Calculated properties

[DFT-HSE06] (H3O)Cl (R3m, No. 160): calculated minimum direct band gap = 6.82 eV
[DFT-HSE06] Ba3ZrTi2O9 (P-3m1): calculated minimum direct band gap = 3.79 eV
[DFT-HSE06] Zn2Ga2S5 (C2): calculated minimum direct band gap = 3.38 eV
[DFT-HSE06] alpha-HfNI: calculated minimum direct band gap = 2.60 eV
[DFT-HSE06] LiSbO3 (C2/m, No. 12): calculated minimum direct band gap = 4.82 eV
[DFT-HSE06] Ga3AlAs4 (P63mc, No. 186): calculated minimum direct band gap = 1.68 eV [experimental value: Ga0.75Al0.25As (alloy, F-43m): band gap = 1.81 eV (film, 300 K, direct, reflectivity)]
[DFT-HSE06] BaPbTi2O6 (Amm2, No. 38): calculated minimum direct band gap = 3.00 eV
[DFT-HSE06] CsAs4O6I (P6/mmm, No. 191): calculated minimum direct band gap = 4.09 eV
[DFT-r2SCAN] Cs3Mg(PH2)2(PO4) (P21, No. 4): calculated minimum direct band gap = 2.62 eV
[DFT-HSE06] Be7Te5Se2 (P21, No. 4): calculated minimum direct band gap = 3.29 eV, mass per unit volume = 4.92 g/cm3, energy above the lowest-energy combination of other phases = 25 meV per atom
[DFT-HSE06] K2Ca(CN2)2 (P-4, No. 81): calculated minimum direct band gap = 4.06 eV, mass per unit volume = 1.67 g/cm3, energy above the lowest-energy combination of other phases = 139 meV per atom
[DFT-HSE06] Bi2ZnTiO6 (I4mm, No. 107): calculated minimum direct band gap = 3.78 eV
[DFT-HSE06] Na3BS3 (C2/c, No. 15): calculated minimum direct band gap = 3.72 eV
[DFT-HSE06] Nd4O4Se3 (Amm2, No. 38) (remark: 4f levels left out): calculated minimum direct band gap = 2.24 eV [experimental value: band gap = 1.87 eV (diffuse reflectance)]
[DFT-HSE06] MgZn2S3 (Cmc21, No. 36): calculated minimum direct band gap = 3.88 eV
[DFT-HSE06] CdGa2HfN4 (P3m1, No. 156): calculated minimum direct band gap = 2.24 eV, mass per unit volume = 8.08 g/cm3, energy above the lowest-energy combination of other phases = 118 meV per atom
[DFT-HSE06] Li6Mg6Ge4Se13 (I-43m, No. 217): calculated minimum direct band gap = 3.15 eV
[DFT-HSE06] Mg2TiO3 (P63/mmc, No. 194): calculated minimum direct band gap = 2.27 eV
[DFT-HSE06] B1 LaP: calculated minimum direct band gap = 0.49 eV
[DFT-HSE06] Be4P6N12Te (I-43m, No. 217): calculated minimum direct band gap = 5.02 eV, calculated SOC-corrected band gap = 4.76 eV
[DFT-HSE06] TaS2Cl2 (P-1): calculated minimum direct band gap = 2.48 eV
[DFT-HSE06] AlHF2 (C2/c, No. 15): calculated minimum direct band gap = 7.34 eV
[DFT-HSE06] Sn4TeSe3 (Pm, No. 6): calculated minimum direct band gap = 1.05 eV
[DFT-HSE06] NaYPo2 (I41/amd, No. 141): calculated minimum direct band gap = 1.44 eV
[DFT-HSE06] chalcopyrite AgGaTe2: calculated minimum direct band gap = 1.24 eV [experimental value: band gap = 1.32 eV (chalcopyrite, 298 K, direct)]
[DFT-HSE06] TlAlS2 (I4/mcm, No. 140): calculated minimum direct band gap = 1.36 eV
[DFT-r2SCAN] mazorite (Ba3(PO4)2): calculated minimum direct band gap = 5.97 eV
[DFT-HSE06] Rb2Si3B2O10 (Cc): calculated minimum direct band gap = 6.77 eV
[DFT-HSE06] BaLa2ZnO5 (I4/mcm, No. 140): calculated minimum direct band gap = 4.93 eV
[DFT-HSE06] SrHF (P4/nmm, No. 129): calculated minimum direct band gap = 3.99 eV
[DFT-HSE06] HgCd2Cl6 (R-3m, No. 166): calculated minimum direct band gap = 3.61 eV
[DFT-HSE06] Ag3TaTe4 (P-43m, No. 215): calculated minimum direct band gap = 2.28 eV